With HSE06+D3(BJ), we obtain for 4Hb-TaS₂ (P6₃/mmc) a volume of 17.8 Å³/atom. In experiments on TaS2 (Fmm2), the volume is 35.06 Å³/atom (diffraction).

Calculations on orthorhombic Cu₂NiAl (Pmm2) with DFT (PBEsol) yield a Poisson's ratio (Hill average) of 0.344, a longitudinal speed of sound in a polycrystal of 5.665 km/s, a transverse speed of sound in a polycrystal of 2.763 km/s and an elastic Debye temperature of 408.0 K.

With mBJ, we obtain for monoclinic HfSnK₂TeSe₃ (Pm) a hole mass (harmonic mean over directions) of 0.372 m_e.

With PBEsol+D3, we obtain for NaLi2BiBr6 (R-3) (+1.5% biaxial strain in the (0001) plane) a volume of 27.4 Å³/atom.